DFT results

crystal, space group, case, functional, remark, result, experiment
AlB5P6, Amm2, at 0.5 GPa, GFN1-xTB (tight binding), -, density of states within about 0.4 eV of the Fermi level 0.098 states/eV per atom, -
RuCoNi, C2/m, +3% uniaxial strain along [010], MACE-MPA-0 (machine-learned potential), -, volume 12.2 Å³ per atom, -
orthorhombic NbTaAl2O8, No. 30, (100) plane strained biaxially by -0.75%, PBEsol, doubtful, electron effective mass 1.27 electron masses, -
monoclinic NbHf5N6, No. 12, "+1.5% biaxial strain in (001), no Poisson relaxation", PBE, -, mean distance to the nearest neighbour 2.255 Å; shortest distance from Nb to its first shell of neighbours 2.309 Å; longest distance from Nb to its first shell of neighbours 2.355 Å, -
rhombohedral Al5Sb4As, No. 160, -, PBEsol, -, electron effective mass 0.11 electron masses, -
zinc blende indium(III) arsenide, No. 216, (110) plane strained biaxially by +1%, PBE, -, "energy relative to the unstrained cell 1.415 meV/atom; mean in-plane stress, positive in tension 0.948 GPa", -
monoclinic VTaSi4, No. 3, -, PBE, -, largest spin moment on one atom 0.000 μB, -
tetragonal BiZrBaNaO6, No. 129, -1% uniaxial deformation along [110], r²SCAN, -, "energy relative to the unstrained cell 1.372 meV/atom; uniaxial stress, positive in tension -2.838 GPa", -
orthorhombic GeSnO2, No. 36, -, LAK, doubtful: it includes the strain energy of another functional's geometry, formation energy -1.18 eV per atom, -
PbZn5S3Se3, Cm, -, PET-MAD-S 1.6+D3(BJ) (machine-learned potential), without LO-TO splitting, highest zone-center phonon 346 cm⁻¹, -
rhombohedral HgRh2Na4Si, No. 160, -, PET-OMAD-S (machine-learned potential), -, formation energy 0.09 eV per atom, -
monoclinic W2NbCN2, No. 8, -, rev-vdW-DF2, -, density of states within about 0.2 eV of the Fermi level 0.311 states/eV per atom, -
orthorhombic Ir2RuSc3P3, No. 38, (010) plane strained biaxially by -2%, PBEsol, -, "density of states within about 0.2 eV of the Fermi level 0.518 states/eV per atom; energy relative to the unstrained cell 14.88 meV/atom; mean in-plane stress, positive in tension -8.135 GPa", -
monoclinic AlGa3P3As, No. 8, "+3% biaxial strain in (001), no Poisson relaxation", PET-OMat-S (machine-learned potential), -, "energy relative to the unstrained cell 19.70 meV/atom; mean in-plane stress, positive in tension 4.569 GPa", -
Sc2GaN3, Immm, +2.4% uniaxial strain along [100], r²SCAN, -, calculated band gap 1.24 eV, -
trigonal MnMgTe2, No. 164, -, PBEsol, not the ground state, density 5.649 g/cm³; mean distance to the nearest neighbour 2.889 Å; lattice constant a 4.123 Å; lattice constant c 6.679 Å; mean distance from the Mg site to its 8 nearest neighbours 3.044 Å, -
trigonal TaMnPSb, No. 156, at a pressure of 2 GPa, AM05, -, density of states within about 0.2 eV of the Fermi level 0.424 states/eV per atom; mean Fermi velocity 3.005 10⁵ m/s; spin polarisation near the Fermi level -27.62 %; largest spin moment on one atom 1.887 μB, -
trigonal AgCsCl2, No. 164, -, r²SCAN, -, density 4.371 g/cm³; mean distance to the nearest neighbour 2.979 Å; lattice constant a 4.244 Å; lattice constant c 7.589 Å; mean distance from the Cs site to its 8 nearest neighbours 3.504 Å, -
trigonal Hf2SSe3, No. 156, -, MACE-MPA-0+D3(BJ) (machine-learned potential), -, energy relative to the P-3m1 order with 25% unlike pairs -0.134 meV/atom, -
orthorhombic Ti3Hf2SiCN3, No. 44, at a pressure of 6 GPa, r²SCAN, -, density of states within about 0.2 eV of the Fermi level 0.380 states/eV per atom, -
hexagonal Bi2Ag3Rb3, No. 187, -, HSE06, -, calculated band gap 0.00 eV, -
2H-WSSe, No. 186, -, LDA, -, volume 18.2 Å³ per atom, -
rutile-type silicon dioxide, -, -3% uniaxial deformation along [100], PET-OMat-S (machine-learned potential), -, volume 7.9 Å³ per atom, unstrained SiO2 (P42/mnm): volume 7.75 Å³/atom (diffraction)
trigonal Pb2SbI, No. 156, -, RPBE, -, volume 44.9 Å³ per atom, -
Au4Ga4SSe7, P3m1, -, r2SCAN+D3(BJ), -, density 6.703 g/cm³; mean distance to the nearest neighbour 2.446 Å; lattice constant a 3.933 Å; lattice constant c 30.55 Å; mean distance from the Au site to its 4 nearest neighbours 2.519 Å, -
InGaN2, P3m1, -1.5% uniaxial strain along [1-100], PBEsol, doubtful: the gap is so narrow that the bands may be inverted, electron effective mass 0.05 electron masses, -
B1 calcium sulphide, -, -, PET-OMat-S (machine-learned potential), -, volume 23.4 Å³ per atom, volume 23.03 Å³/atom (diffraction)
trigonal In3PAsSb, No. 156, shear strain of +3% between the [1-100] and [0001] directions, MACE-MPA-0 (machine-learned potential), -, energy relative to the unstrained cell 1.368 meV/atom; shear stress 0.473 GPa, -
cubic CoMo2, No. 225, at a pressure of 1.5 GPa, AM05, -, volume 15.0 Å³ per atom, -
hexagonal Pt5Pd, No. 187, -, revPBE, -, density of states within about 0.2 eV of the Fermi level 1.926 states/eV per atom, -
KMgSb, P4/nmm, -, RPBE, -, shear modulus (Hill average) 13.29 GPa; Young's modulus (Hill average) 32.53 GPa; elastic constant C11 48.49 GPa; elastic constant C12 6.34 GPa; elastic constant C13 10.79 GPa, -
wurtzite boron phosphide, -, -, WC, -, energy relative to the zinc blende structure 10.35 meV/atom, -